DFT results

## LaScPd2Sn2 (P-3m1)
DFT-r2SCAN results
average interband ε₂ between 800 and 2500 nm: 20

## TiFeAl5 (#123)
DFT-r2SCAN results
average atomic basin volume of titanium from Bader analysis: 12.0 Å3
average atomic basin volume of iron from Bader analysis: 29.4 Å3
average atomic basin volume of aluminum from Bader analysis: 13.2 Å3

## Mg2CuAu (#225)
DFT-r2SCAN results
Fermi-level DOS projected onto Cu 3d orbitals (per eV per Cu atom): 0.054
Fermi-level DOS projected onto Au 5d orbitals (per eV per Au atom): 0.042

## Tl3Ca2OsO6 (#12)
DFT-r2SCAN results
density-of-states mass of conduction electrons: 0.75 m₀
effective density of states in the conduction band at 300 K: 1.6e+19 per cm³
ΔE to next CB (same spin): 0.87 eV
hole effective mass: 2.5 m₀
mdh*: 5.5 m₀
effective DOS Nv (T = 300 K): 3.3e+20 per cm³

## Ce2InBr8 (#12)
r²SCAN+U results
conduction-band effective mass at 20° from the normal to the (001) plane: 0.92 m₀
me* at 20° from a: 4.5 m₀
electron effective mass me* along the b direction: 5.7 m₀

## NdPd2As2 (#139)
DFT-r2SCAN results
intraband plasma frequency: 4.39 eV
Fermi-surface rms average of vF: 6.86 ×10⁵ m/s
resistivity–mean free path product (ρλ): 18.0 ×10⁻¹⁶ Ω m²
lowest free-carrier plasma energy: 4.09 eV
highest plasma frequency ωp in any direction: 4.94 eV
electrical resistivity times electron mean free path (ρ·λ) for transport along the best axis: 14.0 ×10⁻¹⁶ Ω m²

## Hg4AsI5 (#64)
r²SCAN+rVV10 results
convex hull distance ΔE_hull: 0.0 meV per atom
cohesive energy (E_coh): 1.62 eV/atom
D_calc: 6.94 g/cm^3
formation energy with SOC: -0.289 eV/atom

## Tl2CrS3 (#15)
r²SCAN+rVV10 shifted to the HSE06 gap results
n(0): 3.33
high-frequency dielectric constant: 11.1
refractive index at a wavelength of 589 nm: 3.33
long-wavelength Δn: 0.441
birefringence at a wavelength of 589 nm: 0.559
direct absorption onset at α = 1 μm⁻¹: 0.98 eV

## VW6Mo (#65)
DFT-r2SCAN results
density of states at the Fermi energy including spin-orbit interaction: 0.38 per eV per atom

## Se2S (#1)
r²SCAN+rVV10 results
average volume per atom: 29 A^3/atom

## Lu2Sn2O7 (Fd-3m)
DFT-r2SCAN results
electric field gradient Vzz at Lu: -20.3 ×10²¹ V/m²
EFG asymmetry parameter η at the Lu site: 0.00
Lu quadrupolar coupling constant CQ (absolute value): 1712 MHz
highest NQR transition frequency for Lu: 367 MHz
electric field gradient Vzz at Sn: 10.8 ×10²¹ V/m²
EFG asymmetry parameter η at the Sn site: 0.00

## Ba2Ag3In4Ga (P-4m2)
DFT-r2SCAN results
average Ba Bader charge: 1.27 e
average Ag Bader charge: -0.65 e
average In Bader charge: -0.07 e
average Ga Bader charge: -0.34 e

## VMnCoSi (#216)
DFT-r2SCAN results
remark: metallic, and in good metals electrons carry most of the heat
bulk-to-shear modulus ratio: 1.84
longitudinal wave velocity: 7.37 km s⁻¹
S-wave velocity VS: 4.14 km s⁻¹
average sound velocity: 4.61 km s⁻¹
Debye temperature TD: 615 K
minimum lattice thermal conductivity: 1.8 W m⁻¹ K⁻¹

## C10H17N3O4 (P21)
r²SCAN+rVV10 results
average volume per atom: 8 A^3/atom

## NpPd2Ge2 (I4/mmm)
DFT-r2SCAN results
electronic density of states at the Fermi level N(EF): 0.52 per eV per atom

## Rb3HgF6 (#14)
DFT-r2SCAN results
hole effective mass along the b axis: 18 m₀
a-axis hole mass mh,a: 25 m₀

## Mg3Pd2Hg3 (P-62m)
DFT-r2SCAN results
average volume per atom: 19 A^3/atom

## AgIn (Pmmn)
DFT-r2SCAN results
electric field gradient Vzz at Ag: -1.59 ×10²¹ V/m²
EFG asymmetry parameter η at the Ag site: 0.65
electric field gradient Vzz at In: -7.63 ×10²¹ V/m²
EFG asymmetry parameter η at the In site: 0.40
In quadrupolar coupling constant CQ (absolute value): 143 MHz
highest NQR transition frequency for In: 23.4 MHz

## Ag3Al (#44)
DFT-r2SCAN results
imaginary part of the interband dielectric function at 0.5 eV: 59
imaginary part of the interband dielectric function at 0.75 eV: 27
imaginary part of the interband dielectric function at 1 eV: 16
imaginary part of the interband dielectric function at 1.25 eV: 14
imaginary part of the interband dielectric function at 1.5 eV: 16
imaginary part of the interband dielectric function at 2 eV: 12

## La4Cu3In (#25)
DFT-r2SCAN results
σ_abs/V for a small spherical nanoparticle in water at λ = 400–700 nm: 22 μm²/μm³
σ_abs/V for a small spherical nanoparticle in water at λ = 700–1350 nm: 5.2 μm²/μm³

## CaMg6Zr (#187)
DFT-r2SCAN results
σ_abs/V for a small spherical nanoparticle in water at λ = 400–700 nm: 17 μm²/μm³
σ_abs/V for a small spherical nanoparticle in water at λ = 700–1350 nm: 5.6 μm²/μm³

## Mg3Ni2IrIn3 (#189)
DFT-r2SCAN results
dip position in the reflection spectrum: 570 nm
reflectance R(λ_dip): 47 %

## SrBiBS4 (#12)
r²SCAN+rVV10 shifted to the HSE06 gap results
n(0): 2.60
high-frequency dielectric constant: 6.77
refractive index at a wavelength of 589 nm: 2.84
long-wavelength Δn: 0.405
birefringence at a wavelength of 589 nm: 0.608
direct absorption onset at α = 1 μm⁻¹: 2.72 eV

## Fe2As3Se (Pm)
DFT-HSE06 results
calculated band-gap energy: 0.0 eV

## C4H5BrN2S (#29)
r²SCAN+rVV10 results
average volume per atom: 13 A^3/atom
expt.: volume 13.18 Å³/atom (293 K, diffraction)

## Ca3Al2Ge4 (#12)
DFT-r2SCAN results
Al 3p orbital occupancy per atom: 2.1
occupied Al 3p band center relative to the Fermi level: -4.06 eV
Ge 4s orbital occupancy per atom: 1.5
occupied Ge 4s band center relative to the Fermi level: -7.99 eV
Ge 4p orbital occupancy per atom: 3.5
occupied Ge 4p band center relative to the Fermi level: -2.02 eV

## LaBi3Fe4O12 (#6)
r²SCAN+U results
hole effective mass along the b axis: 1.6 m₀
mh* at 3° from [101]: 2.4 m₀
hole effective mass along [10−1]: 3.7 m₀

## Al2SnBr8 (#12)
DFT-HSE06 results
calculated minimum vertical gap between the valence and conduction bands: 4.20 eV
calculated band gap with SOC: 3.77 eV
calculated lowest direct energy gap with spin–orbit effects: 4.08 eV

## SrIrAl4 (#51)
DFT-r2SCAN results
intraband plasma frequency: 3.84 eV
Fermi-surface rms average of vF: 6.20 ×10⁵ m/s
resistivity–mean free path product (ρλ): 22.0 ×10⁻¹⁶ Ω m²
lowest free-carrier plasma energy: 3.14 eV
highest plasma frequency ωp in any direction: 4.43 eV
electrical resistivity times electron mean free path (ρ·λ) for transport along the best axis: 17.3 ×10⁻¹⁶ Ω m²

## Li7Ge2 (#65)
DFT-r2SCAN results
Fermi-level DOS projected onto Ge 4s orbitals (per eV per Ge atom): 0.010
Fermi-level DOS projected onto Ge 4p orbitals (per eV per Ge atom): 0.23

## C18H5F5 (#2)
r²SCAN+rVV10 results
density-of-states mass of conduction electrons: 11 m₀
effective density of states in the conduction band at 300 K: 8.7e+20 per cm³
gap to the next-higher conduction band: 0.03 eV
hole effective mass: 25 m₀
mdh*: 13 m₀
effective DOS Nv (T = 300 K): 1.2e+21 per cm³

## CaLa4Bi5 (#71)
r²SCAN+rVV10 results
La 5d orbital occupancy per atom: 2.0
La 4f orbital occupancy per atom: 0.1
occupied La 4f band center relative to the Fermi level: -0.70 eV
Bi 6s orbital occupancy per atom: 1.7
occupied Bi 6s band center relative to the Fermi level: -9.77 eV
Bi 6p orbital occupancy per atom: 3.9